{"compound": "As3 Ga2 In2 P1", "space_group": "Cmm2, #35", "method": "GGA-PBEsol", "volume [Å³ per atom]": 25}
{"compound": "In2Al4PSb5", "space_group": "Cm", "system": "-2.4% biaxial strain in the (001) plane", "method": "GGA-PBEsol", "volume [Å³ per atom]": 28}
{"compound": "C34H30N4S2", "space_group": "P-1, #2", "system": "pressurized to 4 GPa", "method": "r2SCAN+D3(BJ)", "volume [Å³ per atom]": 8, "experimental value": "C34H30N4S2 (P-1) at ambient pressure: volume 10.35 Å³/atom (293 K, diffraction)"}
{"compound": "Nb-W-Mo compound NbW4Mo2", "space_group": "Cm, #8", "method": "GGA-PBEsol", "volume [Å³ per atom]": 16}